In experiments on Ta2C (P-3m1), the volume is 13.77 Å³/atom (293 K, diffraction). We ran DFT (PBEsol) on tetragonal Ta2C (space group #140) and found that its atomic volume is 13 Å³/atom.
We ran EAM (force field) on Ti3MoCo2Cu2 (space group P4mm) and found that its atomic volume is 14 Å³/atom.
When orthorhombic Hf5Pb (space group #65) is calculated with HSE06 hybrid DFT, the atomic volume is 23 Å³/atom.
We ran r²SCAN+rVV10 on La4Ni6Au2SiGe7 (space group I-42m) (+1% biaxial strain in the (001) plane) and found that its atomic volume is 18 Å³/atom.
Experiment gives LaCuGa3 (I4mm) a volume of 19.17 Å³/atom (293 K, diffraction). We ran WC on tetragonal LaCuGa3 (space group #107) and found that its atomic volume is 19 Å³/atom.
We ran DFT (PBEsol) on Co3Sn2Sb (space group P4/mmm) and found that its atomic volume is 15 Å³/atom.
Experiment gives unstrained Ti2N (P42/mnm) a volume of 12.37 Å³/atom (diffraction). We ran AM05 on ε-Ti2N (-4.5% strain applied along the [001] axis) and found that its atomic volume is 12 Å³/atom.
In the lab, Bi2Se3 (R-3m) shows a volume of 28.38 Å³/atom (diffraction). We ran GFN1-xTB (tight binding) on Bi2Se3 (space group P21/m) and found that its atomic volume is 28 Å³/atom.
We ran HSE06 hybrid DFT on CdZn4S2Se3 (space group Imm2) (-3% biaxial strain in the (100) plane) and found that its atomic volume is 22 Å³/atom.
When monoclinic GeSb2SeTe3 (space group #6) is calculated with rev-vdW-DF2, the atomic volume is 30 Å³/atom.
We ran r²SCAN+D3(BJ) on MoP2 (space group Cmc21) (-1.5% uniaxial strain along [100]) and found that its atomic volume is 14 Å³/atom.
We ran DFT (PBEsol) on monoclinic MnZn13 (space group #12) and found that its atomic volume is 14 Å³/atom.
We ran rev-vdW-DF2 on orthorhombic TeOI2 (space group #59) and found that its atomic volume is 33 Å³/atom.
We ran DFT (PBEsol) on monoclinic Rb2Al2BiAsH2 (space group #6) (-2.4% strain applied along the [010] axis) and found that its atomic volume is 25 Å³/atom.
We ran rVV10 on C30H20 (space group P-1) (at 2 GPa) (remark: doubtful: the cell isn't fully relaxed) and found that its atomic volume is 9 Å³/atom.
When PdGeSe4 (space group P2/m) (+3% biaxial strain in the (100) plane) is calculated with rev-vdW-DF2, the atomic volume is 23 Å³/atom.
We ran PET-OMat-S (machine-learned potential) on monoclinic ordered In0.5Al0.25Ga0.25S (space group #5) (at 6 GPa) (remark: doubtful: the cell's symmetry or starting geometry may have kept it from a lower structure) and found that its atomic volume is 21 Å³/atom.
We ran MACE-MPA-0 (machine-learned potential) on trigonal CsInMo2O8 (space group #164) (-1.2% strain applied along the [11-20] axis) and found that its atomic volume is 22 Å³/atom.
Measurements on Sn (I41/amd) find a volume of 27.05 Å³/atom (diffraction). We ran HSE06 hybrid DFT on rhombohedral Sn (space group #166) and found that its atomic volume is 27 Å³/atom.
We ran DFT (PBEsol) on rhombohedral Ge5Si8C (space group #160) ((0001) in-plane biaxial strain of -3%) and found that its atomic volume is 19 Å³/atom.
When Hf2RhPd3 (space group P4mm) is calculated with PET-MAD-S 1.6 (machine-learned potential), the atomic volume is 17 Å³/atom.
When trigonal Cs3RbNa2BiAs (space group #156) is calculated with HSE06 hybrid DFT, the atomic volume is 44 Å³/atom.
We ran SevenNet-l3i5 (machine-learned potential) on Co4Fe3Ni (space group P-4m2) and found that its atomic volume is 11 Å³/atom.
When trigonal Ba2BO3Br (space group #150) is calculated with MACE-MPA-0 (machine-learned potential), the atomic volume is 26 Å³/atom.
We ran r2SCAN meta-GGA on rhombohedral Sc4RhAu2Ga (space group #166) and found that its atomic volume is 19 Å³/atom.
When tetragonal Sr4Au3Sb (space group #139) ((001) in-plane biaxial strain of -1%) is calculated with r²SCAN+SOC, the atomic volume is 29 Å³/atom.
Measurements on unstrained FeB (Pnma) find a volume of 8.23 Å³/atom (300 K, diffraction). When FeB (space group Cmcm) (+1.5% uniaxial strain along [010]) is calculated with TPSS (remark: doubtful), the atomic volume is 8 Å³/atom.
We ran r2SCAN meta-GGA on ZnHg2SSe2 (space group P3m1) and found that its atomic volume is 21 Å³/atom.
Measurements on unstrained GeO2 (P42/mnm) find a volume of 9.26 Å³/atom (diffraction). When α-cristobalite GeO2 (-1% strain applied along the [100] axis) is calculated with PET-OMAD-S (machine-learned potential), the atomic volume is 15 Å³/atom.
We ran HSE06+D3 on monoclinic C8H18As2O4 (space group #12) and found that its atomic volume is 11 Å³/atom.
When Ni2CoSi (space group F-43m) is calculated with HSE06 hybrid DFT, the atomic volume is 10 Å³/atom.
We ran LDA+U on monoclinic CuBiO2 (space group #11) and found that its atomic volume is 15 Å³/atom.